At the hybrid DFT (HSE06) level, Ca2ZrTiO6 in P4/mmm shows a computed energy band gap of 3.2 eV. According to MS-PBEl, BaSr2MgTe4 in P2/m has a formation energy per atom of -1.5 eV atom⁻¹. According to MACE-MPA-0 (machine-learned potential), FeCu7 in Fm-3m (remark: not the ground state) has an atomic volume of 12 Å³/atom. According to HISS, CoPt7 in Fm-3m has a spin polarization near EF of -32.58 % and a highest spin magnetic moment among all atomic sites of 2.549 Bohr magnetons. According to DFT (r2SCAN), K2MnCl4Br2 in I4/mmm (uniaxial strain ε = +2.4% along [001]) (remark: doubtful) has a harmonic mean of the directional hole effective masses of 1.238 m0. At the LDA (VWN) level, InPb2 in I4/mmm shows a N(E) within ~0.2 eV of EF of 0.504 states/eV per atom. At the DFT (r2SCAN) level, PdAuAg2Si6 in P2 shows a crystal density of 6.759 g/cm^3, a ⟨dNN⟩ of 2.467 Å, a lattice parameter a of 5.474 Å, a b lattice parameter of 5.701 Å, a c of 6.031 Å and a lattice angle β of the conventional cell of 116.2 °. At the hybrid DFT (HSE06) level, FeGa3 in P42/mnm (+1.5% uniaxial strain along [100], other dimensions held) shows a ⟨dNN⟩ of 2.365 Å, a shortest Fe–neighbor distance in the first coordination shell of 2.344 Å and a maximum distance from Fe to its first-shell neighbors of 2.765 Å. According to DFT (PBEsol), Pt4AuZn3 in I4/mmm has a N(E) within ~0.2 eV of EF of 0.305 states/eV per atom. At the PBEsol+DMFT level, Ti4GaS8 in F-43m shows a computed energy band gap of 0.0 eV. According to PET-OMat-S (machine-learned potential), Cu2MnSiS3Se in Cm (at 7.5 gigapascals) has an atomic volume of 18 Å³/atom. According to rVV10, CH5NS2 in Pc (at 4 gigapascals) has a computed min. direct gap of 1.112 eV. At the MACE-MPA-0 (machine-learned potential) level, Mn2SnAl in P4/mmm shows an atomic volume of 16 Å³/atom. According to mBJ, YLuSi2O7 in C2 (on the lattice of YLuGe2O7) (remark: doubtful) has a harmonic mean of the directional hole effective masses of 3.785 m0. According to DFT (r2SCAN), NiAg7 in Fm-3m has an atomic volume of 16 Å³/atom. According to hybrid DFT (HSE06), Sc2CoCGe in C2/m has a formation energy per atom of -0.4 eV atom⁻¹. According to DFT (r2SCAN), SrCuGa in P63/mmc (remark: without LO-TO splitting) has an ω_max(Γ) of 176 cm-1. According to SOGGA, LaLi3Al2 in P6/mmm (uniaxial strain ε = +1% along [11-20]) (remark: doubtful: the cells may differ in a second way, such as a distortion that only some of them made, so their differences needn't come from the stated change) has a N(E) within ~0.2 eV of EF of 0.702 states/eV per atom. According to SOGGA, Sc2Al3BN6 in R3 has an atomic volume of 11 Å³/atom. At the hybrid DFT (HSE06) level, Zn5In2S8 in I-4m2 shows a me* of 0.20 m0. At the DFT (PBEsol) level, Y4FeRuCo2 in Pm (biaxially strained by +0.75% in the (010) plane) shows a maximum distance from Fe to its first-shell neighbors of 2.195 Å and a strain perpendicular to the (010) plane of -0.689 %. At the rVV10 level, Ti2TaMoSe8 in Cm shows a formation energy per atom of -0.8 eV atom⁻¹. According to DFT (PBEsol), Pt2Ge in P63/mmc has a formation energy per atom of -0.2 eV atom⁻¹. At the DFT (PBEsol) level, Ti2VSn in Cmcm shows an atomic volume of 16 Å³/atom. According to hybrid DFT (HSE06), BaRuGa6 in P4/mmm has a computed energy band gap of 0.0 eV. At the r²SCAN+D3(BJ) level, TlSeS in P21/c shows a harmonic mean of the directional hole effective masses of 0.478 m0. At the B1WC level, SiAs in R3m shows a computed min. direct gap of 2.339 eV. Experimentally, SiAs (C2/m) has a band gap of 1.45 eV (powder, diffuse reflectance). According to rev-vdW-DF2, La2PbI2 in R-3m (biaxially strained by +1% in the (001) plane) has a threshold energy for strong absorption (10 per micrometer) of 0.595 eV, a reflectance (589 nm) of 28.16 %, a refractive index at 589 nm of 2.431, an extinction coefficient κ (λ = 589 nm) of 1.329, a refractive index at 193 nm of 1.031 and an extinction coefficient κ (λ = 193 nm) of 1.774. According to DFT (r2SCAN), Cu4S in P-421c (remark: doubtful) has a formation energy per atom of 0.1 eV atom⁻¹. According to DFT (PBEsol), Pd2CuSn in P4/mmm has a N(E) within ~0.2 eV of EF of 0.394 states/eV per atom, an average band velocity magnitude at EF of 6.748 10⁵ m/s, an isotropic shear modulus μ (Hill approximation) of 53.45 GPa, a VRH-averaged elastic modulus E of 144.8 GPa, a C11 of 214.0 GPa and a C12 of 134.1 GPa. According to HSE06+D3, C9H6CrO3 in P21/m has a computed energy band gap of 4.3 eV. According to DFT (PBEsol), WCrMn in Imma has a N(E) within ~0.2 eV of EF of 1.474 states/eV per atom.